Q: What does GGA-PBEsol give for BiMoTi2Zr4 in Amm2, #38?
A: The volume is 20 Å³ per atom.

Task: estimate the r²SCAN result for AsNpTe in P4/nmm, #129.
Answer: volume 26 Å³ per atom

Q: What does GGA-PBEsol give for Ga3In3P2Sb4 in Cm, #8 (+3% (001) biaxial strain)?
A: The volume is 30 Å³ per atom.

Q: What does GGA-PBEsol give for Co2Cu2In2BiSb in P1 (P1 order with 50% unlike pairs)?
A: The volume is 17 Å³ per atom.

Task: estimate the LDA result for C12H4F4I2O2 in P-1, #2 (remark: doubtful: the cell isn't fully relaxed).
Answer: volume 13 Å³ per atom
Experimentally, it has a volume of 14.75 Å³/atom (296 K, diffraction).

Task: estimate the GGA-PBEsol result for Ca2Mg2SiGe in Pmc21.
Answer: volume 23 Å³ per atom

Q: What does MS-B86bl give for NbSbSc2 in P4/mmm, #123?
A: The volume is 21 Å³ per atom.

Task: estimate the revTPSS result for STeTl in P21/c, #14.
Answer: volume 29 Å³ per atom

Q: What does HSE give for O6ScY3 in R-3, #148 (pressurized to 4 GPa)?
A: The volume is 14 Å³ per atom.

Task: estimate the GGA-PBEsol result for Al2Fe4Ni in R-3m, #166 (pressurized to 2 GPa).
Answer: volume 11 Å³ per atom

Q: What does LDA give for C4H5BrN2O in P-1?
A: The volume is 10 Å³ per atom.
In the lab, it shows a volume of 11.53 Å³/atom (293 K, diffraction).

Q: What does HSE give for AsBaCuOSr in Pm, #6 (ordering with Pm symmetry, 57% of pairs unlike)?
A: The volume is 23 Å³ per atom.

Q: What does OFR2 give for ScCuAlSn in Pmmm?
A: The volume is 17 Å³ per atom.

Task: estimate the GGA-PBEsol result for BaK2O4Pt in I-4m2, #119 (-2% (001) biaxial strain).
Answer: volume 17 Å³ per atom

Task: estimate the GGA-PBEsol result for InBiTe in Pnma.
Answer: volume 33 Å³ per atom

Q: What does GGA-PBEsol give for CoPd4 in I4/m, #87 (nonmagnetic calculation)?
A: The volume is 14 Å³ per atom.

Task: estimate the GGA-PBEsol result for BeLi2Sn in F-43m, #216.
Answer: volume 15 Å³ per atom

Q: What does MACE-MPA-0 (machine-learned potential) give for ClO4Sb2Y in P4/mmm, #123?
A: The volume is 16 Å³ per atom.

Q: What does LDA give for dicobalt boride in I4/mcm, #140 (+2.4% (001) biaxial strain)?
A: The volume is 8 Å³ per atom.
Measurements on unstrained Co2B (I4/mcm) find a volume of 8.85 Å³/atom (diffraction).

Q: What does LAK give for PtSn4 in Ccce, #68?
A: The volume is 26 Å³ per atom.
In the lab, PtSn4 (Ccce) shows a volume of 23.39 Å³/atom (diffraction).

Q: What does GGA-PBEsol give for ordered Ba0.5Sr0.5Co2O4 in P-3, #147?
A: The volume is 14 Å³ per atom.

Task: estimate the r²SCAN result for Cu3In2Sn3 in R-3m, #166.
Answer: volume 21 Å³ per atom

Task: estimate the PET-MAD-S 1.6 (machine-learned potential) result for Cu3In2Sb3Sn in Cm, #8.
Answer: volume 22 Å³ per atom

Task: estimate the r²SCAN result for Ca8Pt in Fm-3m.
Answer: volume 40 Å³ per atom

Task: estimate the HSE06+D3 result for C6H6IP in P21/m, #11 (-1.6% axial strain in the [010] direction).
Answer: volume 14 Å³ per atom

Task: estimate the r2SCAN+rVV10 result for AlMnNbPt in F-43m, #216.
Answer: volume 15 Å³ per atom

Task: estimate the vdW-DF-cx result for Ba3HfO9Sc2 in P-3m1, #164.
Answer: volume 14 Å³ per atom

Task: estimate the PET-OMAD-S (machine-learned potential) result for BaSr3O8 in Fmmm (-2% uniaxial strain along [001]).
Answer: volume 15 Å³ per atom

Q: What does GGA-PBEsol give for GeSi2 in P-3m1, #164?
A: The volume is 21 Å³ per atom.

Task: estimate the r²SCAN result for Fe7Ru in Fm-3m, #225.
Answer: volume 13 Å³ per atom

Q: What does GGA-PBEsol give for Al2CoFe2Ga2 in Fmmm, #69 (-3% (001) biaxial strain)?
A: The volume is 12 Å³ per atom.

Q: What does MACE-MPA-0 (machine-learned potential) give for CoFe2Ni3Pt2 in Pmmm, #47 (-0.75% axial strain in the [100] direction)?
A: The volume is 13 Å³ per atom.